TaPtSi (Pnma): theory against experiment

Debye temperature: lab: 318 K (polycrystal, calorimetric, low-temperature specific heat) | calculated: r2SCAN 317.8 K; PET-OMAD-S (machine-learned potential) 292.7 K; PBEsol 320.2 K; PET-OMat-S (machine-learned potential) 323.4 K